Task: estimate the r2SCAN+rVV10 result for UO2(SeO3) (P2_1/m, #11).
Answer: formation energy -2.2 eV/atom
In experiments on it, the formation enthalpy is -1520 kJ/mol, or -2.251 eV/atom (298.15 K, National Bureau of Standards evaluation of thermochemical measurements).

Q: What does r2SCAN+rVV10 give for CsScSn2O6 (Immm, #71)?
A: The bulk modulus is 66 GPa.

Task: estimate the HSE06+D3 result for SrSiP2 (I4/mcm, #140).
Answer: calculated least direct gap 1.33 eV and density 3.69 g/cm³

Q: What does r²SCAN give for PbLu2F8 (C2/m, #12)?
A: The depth of the polar well is 0.0 meV per atom and the barrier to reversing the polarisation is 0.0 meV per atom.

Q: What does r2SCAN+rVV10 give for LiAl(CN2)2 (C2/m, #12)?
A: The volume is 10 Å³/atom.

Task: estimate the r²SCAN result for TlAuTe (P213).
Answer: volume 31 Å³/atom

Q: What does r²SCAN give for BeAl2C2 (P6_3/mmc, #194)?
A: The magnetic moment is 0.0 μB/atom.

Task: estimate the r2SCAN+D4 result for Li3BiSe2Br2 (P3m1, #156).
Answer: density 4.46 g/cm³ and energy above competing phases 11 meV/atom